DFT results

formula  symmetry  system  theory  remark  top zone-centre optical mode [1/cm]  experimental value
ferrocene (C10H10Fe)  P21/c  at 1 gigapascals  HSE06+D3(BJ)  without LO-TO splitting  3293  C10H10Fe (P21/c) at ambient pressure: highest zone-centre phonon 3101 cm⁻¹ (single crystal, 295 K, ATR-FTIR)